Q: What does PBEsol give for L12 Cu3Ag ((001) biaxial strain, ε = -1%)?
A: The volume is 13 Å³/atom.

Q: What does PBE give for tetragonal Fe3Co2Ni (space group P4/mmm, #123)?
A: The DOS within ~0.2 eV of EF is 1.057 states/eV per atom, the spin polarisation near the Fermi level is -70.10 % and the largest atomic spin magnetic moment is 2.824 μB.

Q: What does PBEsol give for monoclinic YScAl2N4 (space group P2/m, #10) (remark: doubtful)?
A: The conduction-band effective mass is 0.34 mₑ.

Task: estimate the HSE06+D3(BJ)-ATM result for Ca2Ga2O5 (space group Ima2) (on the lattice of Ca2In2O5).
Answer: calculated min. direct gap 2.717 eV

Q: What does LDA give for CaTaCo5Ni5 (space group Cmm2)?
A: The net magnetic moment μ is 0.6 μ_B/atom.

Task: estimate the r2SCAN+rVV10 result for Ti2CSe2 (space group I4/mmm).
Answer: DOS within ~0.2 eV of EF 0.389 states/eV per atom

Task: estimate the r2SCAN result for C15 TaV2 (space group Fd-3m) (+2% uniaxial strain along [001]).
Answer: lowest zone-center optical phonon frequency (negative if imaginary) 114.1 cm^-1

Q: What does MACE-MPA-0+D3(BJ) (machine-learned potential) give for LaSbIn2O6 (space group P-3m1)?
A: The volume is 15 Å³/atom.

Task: estimate the AM05 result for monoclinic GaAl2BN4 (space group Pm, #6) (12 GPa).
Answer: calculated electronic band gap 3.6 eV

Q: What does GW (G0W0 from PBE) give for Li2SbNbO6 (space group R-3)?
A: The calculated min. direct gap is 4.986 eV.

Task: estimate the PBE result for Sc2InGaO6 (space group Cm).
Answer: calculated electronic band gap 3.1 eV

Q: What does LDA give for TaMoSe3Te (space group P3m1)?
A: The DOS within ~0.4 eV of EF is 0.422 states/eV per atom.

Task: estimate the GW (G0W0 from PBE) result for zinc-blende InP (space group F-43m).
Answer: calculated min. direct gap 1.280 eV
When InP (F-43m) is measured, the band gap is 1.3 eV (300 K).

Task: estimate the RPBE result for trigonal CuZnO2 (space group P3m1, #156).
Answer: volume 13 Å³/atom

Q: What does PBE give for tetragonal NaCuO (space group P4/mmm, #123) (remark: doubtful)?
A: The orientationally averaged effective hole mass (harmonic average) is 1.825 mₑ.

Q: What does r2SCAN give for monoclinic ThCN (space group C2/m, #12) (remark: without LO-TO splitting)?
A: The highest phonon wavenumber at q = 0 (without LO–TO splitting) is 1898 cm^-1.

Task: estimate the PBE result for cubic CaCl2 (space group Fm-3m, #225).
Answer: volume 26 Å³/atom
In the lab, CaCl2 (Pnnm) shows a volume of 28.09 Å³/atom (diffraction).

Task: estimate the PBEsol result for orthorhombic SnGe2SiO8 (space group Cmm2, #35).
Answer: conduction-band effective mass 0.23 mₑ

Task: estimate the PET-OMat-S (machine-learned potential) result for VNbO4 (space group Cmmm) (+3% uniaxial strain along [010], other dimensions held).
Answer: total energy per atom referenced to zero strain 8.816 meV atom⁻¹ and σ (uniaxial, tension positive) 7.527 GPa

Task: estimate the PBEsol result for hexagonal Bi2GaInS6 (space group P-6m2, #187).
Answer: calculated electronic band gap 0.2 eV

Q: What does HSE06@PBE give for tetragonal Ge5SiN8 (space group I-4, #82) (biaxially strained by -4.5% in the (100) plane, cell otherwise fixed)?
A: The calculated electronic band gap is 4.6 eV.

Q: What does PET-OMAD-S (machine-learned potential) give for orthorhombic Sr2Zr2Sb3Cl3 (space group Amm2, #38) (remark: without LO-TO splitting)?
A: The highest phonon wavenumber at q = 0 (without LO–TO splitting) is 268 cm^-1.

Q: What does r2SCAN give for RbLaRu2O6 (space group P4/mmm)?
A: The net magnetic moment μ is 0.4 μ_B/atom.

Q: What does LDA give for Ga2S3 (space group P61) (at 2 GPa)?
A: The conduction-band effective mass is 0.57 mₑ.